Calculated properties

ordered In₁.₅Ga₀.₅O₃ (R3) by DFT-PBEsol => conduction-band effective mass 0.17 m_0
VReS₂Te₂ (P6̄m2) by PET-OMat-S (machine-learned potential) (remark: doubtful: it includes the strain energy of another functional's geometry) => formation energy -0.30 eV atom⁻¹
bismuth(III) telluride (Bi₂Te₃) (R3̄m) by GFN1-xTB (tight binding) (remark: without LO-TO splitting) => maximum zone-center phonon frequency (no LO-TO splitting) 176 cm^-1; vs experiment: highest zone-centre phonon = 134 cm⁻¹ (tetradymite, Raman spectroscopy)
ordered In₀.₅Ga₀.₅AlO₃ (R3), -1.6% biaxial strain in the (0001) plane by DFT (LDA) (remark: doubtful) => direction-averaged hole mass mh (harmonic mean) 1.929 m_0